Simulation summary

crystal, symmetry, system, method, remark, result, experiment
CsHoZnSe3, Cmcm, -, r²SCAN+rVV10 and r²SCAN, -, electron Frohlich coupling 2.11; electron polaron binding 46 meV; electron polaron mass 0.93 m_e; hole Frohlich coupling 2.25; hole polaron binding 49 meV; hole polaron mass 1.1 m_e, -
ScAlSe3, Ama2, electrons, HSE06 with spin–orbit coupling, -, Seebeck coefficient at 900 K (doping 1e+18 per cm³) -706 μV/K; Seebeck coefficient at 900 K (doping 1e+19 per cm³) -508 μV/K; Seebeck coefficient at 900 K (doping 1e+20 per cm³) -313 μV/K; Seebeck coefficient at 900 K (doping 1e+21 per cm³) -142 μV/K, -
parkerite-type Pd3Bi2Se2, -, electron transport, HSE06 with spin–orbit coupling, -, Seebeck coefficient at 300 K (doping 1e+18 per cm³) -5 μV/K; Seebeck coefficient at 300 K (doping 1e+19 per cm³) -5 μV/K; Seebeck coefficient at 300 K (doping 1e+20 per cm³) -4 μV/K; Seebeck coefficient at 300 K (doping 1e+21 per cm³) 0 μV/K, -
YAgTe2, P-421m, -, r²SCAN+rVV10, -, energy above hull 2 meV/atom; cohesive energy 4.21 eV/atom; density 6.40 g/cm³; formation energy with spin-orbit coupling -1.073 eV/atom, "density = 6.45 g/cm³ (tetragonal, AgGdTe2 type, X-ray)"
trigonal GST147, -, -, r²SCAN+rVV10, without LO-TO splitting, highest zone-center phonon 174 cm-1, -
Dy2O2(CN2), P-3m1, hole transport, HSE06, -, Seebeck coefficient at 600 K (doping 1e+18 per cm³) 785 μV/K; Seebeck coefficient at 600 K (doping 1e+19 per cm³) 586 μV/K; Seebeck coefficient at 600 K (doping 1e+20 per cm³) 388 μV/K; Seebeck coefficient at 600 K (doping 1e+21 per cm³) 192 μV/K, -
WF5 (tungsten(V) fluoride), C2/c, -, r²SCAN+U+rVV10, without LO-TO splitting, highest zone-center phonon 731 cm-1, "WF5 (C2/m): highest zone-centre phonon = 751 cm⁻¹ (powder, 295 K, ATR infrared spectroscopy)"
Cs2PdI2Cl4, I4/mmm, -, HSE06 with spin–orbit coupling, -, "undoped Seebeck coefficient (a, 900 K) 240 μV/K; undoped Seebeck coefficient (c, 900 K) -701 μV/K", -
La3TiAs5, P63/mcm, -, r2SCAN, -, volume 23.4 Å³/atom, -
SiP2Se6, R3, -, r2SCAN, -, powder d 40.1 pm/V; largest d with pump and harmonic polarised alike 57.8 pm/V; Miller ratio 0.102 pm/V, -
Bi2ScO4F, P4/mmm, -, r2SCAN, has imaginary modes, most imaginary phonon frequency -86 cm-1; highest phonon frequency 655 cm-1; highest longitudinal phonon frequency at gamma 619 cm-1, -
NaHg2O2I, P6222, electron transport, r²SCAN with spin–orbit coupling, -, Seebeck coefficient at 300 K (doping 1e+18 per cm³) -402 μV/K; Seebeck coefficient at 300 K (doping 1e+19 per cm³) -211 μV/K; Seebeck coefficient at 300 K (doping 1e+20 per cm³) -70 μV/K, -